DFT results

InCoF₆ [R3̄, no. 148], Zn_In, 1 of 4 replaced; MS-PBEl (remark: doubtful: it includes the strain energy of another functional's geometry); substitutional energy: 1.35 eV
GaN [P6̄m2, no. 187]; rev-vdW-DF2; average volume per atom: 13.6 Å³/atom; vs measured: GaN (P63mc): volume 11.52 Å³/atom (diffraction)
BaY₂S₃ (101̄0) surface [P3̄m1, no. 164], thickness t = 13.8 Å; optPBE-vdW (remark: doubtful: it includes the strain energy of another functional's geometry); E_surf: 1.25 J m-2
ZnTe [Pmmn, no. 59]; GLLB-SC; calculated band-gap energy: 1.85 eV; vs measured: ZnTe (cubic, F-43m): band gap 2.26 eV (300 K)
Ca₂Rh₃As [R3̄m, no. 166], V_Ca[0], 24-atom supercell; rev-vdW-DF2; DOS near E_F (about ±0.4 eV): 0.642 states/eV per atom
PdFe3CuNi2 [P1]; EAM (force field); bulk modulus K: 143 GPa
Ga3Al2P3Sb2 [R3m]; PET-OMAD-S (machine-learned potential); heat of formation: -0.26 eV per atom
Mg₄La₂AuAg [Amm2, no. 38]; r2SCAN; lattice constant a: 8.182 Å; b-axis lattice constant: 4.630 Å; lattice parameter c: 10.55 Å
Sc₄InGaON₅ [P1, no. 1], close dopant pair; PBEsol; calculated largest energy gap near the Fermi level: 1.076 eV; calculated energy of the lowest unoccupied state relative to the highest occupied state: 0.000 eV
A15 V₃Au, Fe_Au, 1 of 8 replaced; r2SCAN; substitutional energy: -0.08 eV
TiRh2Sn [I4/mmm], (100) surface, 8.2 Å film; HSE06; DOS near E_F (about ±0.2 eV): 0.497 states/eV per atom
BaCaAu₂As₂ [P3̄m1, no. 164]; HSE06 (remark: doubtful: it includes the strain energy of another functional's geometry); heat of formation: -0.99 eV per atom
YMoN3 [P21/m], (010) surface, 3.6 Å film; HSE06; calculated direct band gap: 2.568 eV
Nb₃S₄ [P6₃/m, no. 176], Sb_Nb, 1 of 12 replaced; HSE06; substitutional energy: 4.37 eV
Hf₂CuZn₆ [P3̄m1, no. 164]; r2SCAN+SOC; DOS near E_F (about ±0.4 eV): 0.571 states/eV per atom
Mn₅CuGe₂ [Amm2, no. 38]; SevenNet-0 (machine-learned potential) (remark: doubtful: it relaxed to a cell whose proportions differ from the given one's by over 8%); bulk modulus K: 85 GPa
MgAl2Se4 [R-3m], sheet, 2 layers; rVV10; ionization energy: 5.10 eV
YSc₆InN₈ [R3m, no. 160], V_Sc[0] (site 4 of 6), 48-atom cell, chemical potentials of the pure elements; PBEsol; E_f: 9.85 eV
InAlAsSb [P3m1, no. 156], In_As[0], 36-atom supercell; r2SCAN; calculated energy of the lowest unoccupied state relative to the highest occupied state: 0.000 eV
ScAlGe (100) surface [P4/nmm, no. 129], thickness t = 7.7 Å; HISS; work function: 3.87 eV
Ca₂Mg₂Cu [R3̄m, no. 166]; SevenNet-0 (machine-learned potential); second-order elastic constant C44: 9.49 GPa; VRH Poisson's ratio: 0.331; isotropic aggregate V_P: 4.488 km/s; aggregate shear-wave velocity V_S: 2.258 km/s; Θ_D (elastic): 255.3 K
Cd₂HgZnS₄ [Pm, no. 6], Cu_Hg, 1 of 4 replaced; r2SCAN+D3(BJ)-ATM (remark: doubtful: it includes the strain energy of another functional's geometry); substitutional energy: 0.43 eV
NbS₃-I [P1̄, no. 2], Cd_Nb (site 1 of 2), 1 of 8 replaced; rVV10; substitutional energy: 2.90 eV
Cu3BiS4 [Pmn21], Mo substituting for Bi, 1 in 4; HSE06 (remark: doubtful: it includes the strain energy of another functional's geometry); substitutional energy: -1.57 eV